First-principles data

crystal; symmetry; case; expt.; theory; remark; result
orthorhombic ZnGeN2; -; +1% uniaxial strain along [100]; unstrained ZnGeN2 (Pna21): highest zone-centre phonon 785.9 cm⁻¹ (single crystal, polarized micro-Raman); PBEsol; without LO-TO splitting; highest optical phonon frequency at Γ 758 cm^-1
ZrNb5N6; #187; -; -; r2SCAN; -; volume 11 Å³ per atom
Y2In2Se5S; #8; -; -; optB88-vdW; -; heat of formation -1.3 eV atom⁻¹
AgCuIn4; P4/mmm; -; -; PBEsol; -; "second-order elastic constant C33 91.38 GPa; second-order elastic constant C44 28.60 GPa; polycrystalline Poisson's ratio ν (Hill average) 0.328; longitudinal sound velocity v_l (polycrystalline) 3.495 km/s; transverse acoustic velocity v_T in polycrystalline form 1.770 km/s; Debye temperature from elastic constants 210.9 K"
TiVN2; #12; -; -; HSE06; -; theoretical band-gap energy 0.0 eV
InGa3As4; #6; -; -; MACE-MPA-0+D3(BJ) (machine-learned potential); -; volume 24 Å³ per atom
MgPb2SnSe4; P2/m; -; -; SCAN; -; volume 26 Å³ per atom
LaRu2SiAs; #107; -1% biaxial strain in the (001) plane; -; optB88-vdW; -; theoretical band-gap energy 0.0 eV